Computed values

| Crystal | Space group | System | Functional | Remark | Result | expt. |
|---|---|---|---|---|---|---|
| Zn11CdS2Se10 | P1 | middle pair | HISS | - | theoretical width of the largest electronic gap close to E$_F$ 2.826 eV; theoretical energy gap between occupied and unoccupied states 2.826 eV | - |
| S1 Sb2 Se2 | R3m | - | rVV10 | - | theoretical width of the largest electronic gap close to E$_F$ 0.276 eV; theoretical energy gap between occupied and unoccupied states 0.276 eV | S1 Sb2 Se2 (alloy, Pnma): band gap = 1.25 eV (nanostructure, optical absorption) |
| Ge1 Sc2 Se4 | R3m | neutral missing Sc atom (VSc) (site 1 of 2), supercell of 28 atoms | LDA | - | theoretical width of the largest electronic gap close to E$_F$ 0.340 eV; theoretical energy gap between occupied and unoccupied states 0.000 eV | - |
| Ba1 O3 Ti1 | C222$_1$ | Na replacing Ba (NaBa) (site 2 of 2), 1 out of 6 | GW (G0W0@r2SCAN) | doubtful | theoretical width of the largest electronic gap close to E$_F$ 1.757 eV | undoped Ba1 O3 Ti1 (tetragonal, P4mm): band gap = 3.2 eV (approximate) |